{"compound": "orthorhombic PbTiO3 (PTO)", "space_group": "Amm2", "method": "SevenNet-l3i5+D3(BJ) (machine-learned potential)", "mean atomic volume [Å³/atom]": 13, "lab value": "PbTiO3 (P4mm): volume = 12.62 Å³/atom (298 K, diffraction)"}
{"compound": "RuFe3C4", "space_group": "R3", "method": "GGA-PBEsol", "mean atomic volume [Å³/atom]": 9}
{"compound": "awaruite (FeNi3)", "method": "LAK", "mean atomic volume [Å³/atom]": 11, "lab value": "volume = 11.14 Å³/atom (diffraction)"}
{"compound": "hexagonal Mo2Ni3P (molybdenum nickel phosphide)", "space_group": "P63/mmc", "system": "under biaxial strain of -2.25% in the (10-10) plane", "method": "GGA-PBEsol", "mean atomic volume [Å³/atom]": 11}
{"compound": "trigonal ScIn2YN4 (scandium indium yttrium nitride)", "space_group": "P3m1", "system": "under biaxial strain of +3% in the (11-20) plane", "method": "MACE-MPA-0+D3(BJ) (machine-learned potential)", "mean atomic volume [Å³/atom]": 16}
{"compound": "trigonal GeO4Ti", "space_group": "P312", "system": "under biaxial strain of -1% in the (0001) plane", "method": "r²SCAN", "mean atomic volume [Å³/atom]": 21}
{"compound": "cubic Ti (titanium)", "space_group": "Fm-3m", "method": "spline MEAM (force field)", "mean atomic volume [Å³/atom]": 18, "lab value": "Ti (P63/mmc): volume = 17.66 Å³/atom (diffraction)"}
{"compound": "rhombohedral PtTe (platinum telluride)", "space_group": "R-3m", "system": "under biaxial strain of -2.4% in the (10-10) plane", "method": "rev-vdW-DF2", "mean atomic volume [Å³/atom]": 23, "lab value": "unstrained PtTe (R-3m): volume = 22.65 Å³/atom (diffraction)"}
{"compound": "Ga2InN3", "space_group": "R3", "system": "+1.6% uniaxial strain along [0001]", "method": "PET-OMat-S (machine-learned potential)", "mean atomic volume [Å³/atom]": 13}
{"compound": "cinnabar mercuric telluride", "method": "GGA-PBEsol", "mean atomic volume [Å³/atom]": 30, "lab value": "HgTe (F-43m): volume = 34.01 Å³/atom (diffraction)"}
{"compound": "tetragonal ClI2KSn", "space_group": "P4/mmm", "system": "at 4 GPa", "method": "GGA-PBE", "mean atomic volume [Å³/atom]": 37}
{"compound": "WMoO4", "space_group": "P-6m2", "system": "-1% biaxial strain in the (0001) plane", "method": "LDA", "mean atomic volume [Å³/atom]": 11}
{"compound": "trigonal AsGaP2Sb2", "space_group": "P3m1", "method": "GGA-PBE", "mean atomic volume [Å³/atom]": 31}
{"compound": "hexagonal Ag3Bi2Ca3P", "space_group": "P-6", "method": "LDA", "mean atomic volume [Å³/atom]": 23}
{"compound": "monoclinic Co-Fe compound CoFe", "space_group": "P21/m", "method": "GGA-PBE", "mean atomic volume [Å³/atom]": 11, "lab value": "CoFe (Pm-3m): volume = 11.66 Å³/atom (diffraction)"}
{"compound": "trigonal GaIn3SSe3", "space_group": "P3m1", "system": "under biaxial strain of -1.2% in the (0001) plane", "method": "PBE+D3(BJ)", "mean atomic volume [Å³/atom]": 27}
{"compound": "I-gold monobromide", "system": "under biaxial strain of +3% in the (001) plane", "method": "PBE+D3(BJ)", "mean atomic volume [Å³/atom]": 29, "lab value": "unstrained AuBr (I41/amd): volume = 27.85 Å³/atom (diffraction)"}
{"compound": "AgCu", "space_group": "P4/mmm", "system": "+3% uniaxial strain along [001]", "method": "GGA-PBEsol", "mean atomic volume [Å³/atom]": 14}
{"compound": "RuNi", "space_group": "C2/m", "method": "GGA-PBEsol", "mean atomic volume [Å³/atom]": 12}
{"compound": "orthorhombic BaSrCr4O8 (barium strontium chromium oxide)", "space_group": "Immm", "method": "PBE+U", "mean atomic volume [Å³/atom]": 14}
{"compound": "CoVSi2", "space_group": "P4/mmm", "method": "GGA-PBE", "mean atomic volume [Å³/atom]": 12}
{"compound": "LuScAl2O6", "space_group": "R3", "method": "MACE-MPA-0+D3(BJ) (machine-learned potential)", "mean atomic volume [Å³/atom]": 10}
{"compound": "rhombohedral Sb2Te3 (antimony(III) telluride)", "space_group": "R-3m", "system": "under biaxial strain of -1% in the (0001) plane", "method": "PBEsol+D3", "mean atomic volume [Å³/atom]": 30, "lab value": "unstrained Sb2Te3 (R-3m): volume = 31.97 Å³/atom (302 K, diffraction)"}
{"compound": "trigonal ordered ReS1.5Te0.5", "space_group": "P3m1", "method": "PBE+D3(BJ)", "mean atomic volume [Å³/atom]": 19}
{"compound": "trigonal ordered ZnS0.5Se0.5", "space_group": "P3m1", "system": "under biaxial strain of +2% in the (11-20) plane", "method": "PET-OMat-S (machine-learned potential)", "mean atomic volume [Å³/atom]": 22}
{"compound": "monoclinic ordered Ta0.5Nb0.5P2", "space_group": "Cm", "system": "+3.6% strain applied along the [100] axis", "method": "PET-MAD-S 1.6 (machine-learned potential)", "mean atomic volume [Å³/atom]": 16}
{"compound": "Ni (nickel)", "method": "LDA", "mean atomic volume [Å³/atom]": 10, "lab value": "volume = 10.94 Å³/atom (293 K, diffraction)"}
{"compound": "orthorhombic ordered Si0.125Ge0.875", "space_group": "Amm2", "system": "+1% strain applied along the [010] axis", "method": "GFN1-xTB (tight binding)", "mean atomic volume [Å³/atom]": 24}
{"compound": "trigonal Cd2SSe2TeZn2", "space_group": "P31m", "method": "Stillinger-Weber (force field)", "mean atomic volume [Å³/atom]": 26}
{"compound": "tetragonal Mn-Fe-Ni compound MnFeNi6", "space_group": "P4/mmm", "system": "under biaxial strain of -3.6% in the (001) plane", "method": "GGA-PBEsol", "mean atomic volume [Å³/atom]": 10}
{"compound": "hexagonal GeNi3Pd3Si2", "space_group": "P-6", "system": "at 8 GPa", "method": "GGA-PBEsol", "mean atomic volume [Å³/atom]": 12}
{"compound": "trigonal ordered Mg0.375Zn0.625O", "space_group": "P3m1", "method": "MACE-MPA-0 (machine-learned potential)", "mean atomic volume [Å³/atom]": 12}